Computed values

When Ge5Sc2 in #59 is calculated with PET-MAD, harmonic, on a structure that the potential relaxed and DFT didn't, the MLIP-predicted lowest ω_opt(Γ) (< 0 if imaginary) is 46 cm⁻¹, the ML-potential frequency of the top Gamma-point phonon excluding the LO shift is 261 cm⁻¹, the lowest vibrational wavenumber among modes that double the unit cell (machine-learned force field, negative when imaginary) is 28 cm⁻¹, the frequency of the most unstable phonon mode with a machine-learned interatomic potential (negative, or 0 if all modes are stable) is 0 cm⁻¹, the MLIP maximum phonon frequency is 273 cm⁻¹ and the MLIP-predicted mean phonon wavenumber is 161 cm⁻¹.
We ran r2SCAN+rVV10 on Fe2S2Se in #166 and found that its heat of formation is -0.39 eV atom⁻¹.
When Ga2Mg2O5 in #51 is calculated with r2SCAN, the calculated lowest direct bandgap is 2.78 eV.
When F7TaTi in #8 is calculated with r2SCAN+U+rVV10, the mean atomic volume is 14.0 Å³/atom.
When CoO7Ta2 in #15 is calculated with r2SCAN+U+rVV10, the crystal density is 7.85 g cm⁻³ and the E_compound − E_competing phases is 118 meV atom⁻¹.
When MgMn2Sn2Zn in #99 is calculated with r2SCAN, the mean atomic volume is 20.0 Å³/atom.
When Al3B8CuMn8 in #10 is calculated with r2SCAN, the total magnetic moment per atom is 0.00 μ_B/atom.
When Fe2PdSb6 in #58 (pH: 7) is calculated with a Pourbaix diagram (r2SCAN+rVV10, with tabulated energies of ions and oxides), the aqueous decomposition free energy ΔG_pbx at 1.23 V and pH 7 is 4.00 eV atom⁻¹, the mole fraction of constituent elements other than O and H leached or evolved as gas at 1.23 V, pH 7 is 44 % and the volume ratio of oxygen-containing solid products to the parent phase at pH 7 and 1.23 V is 0.8.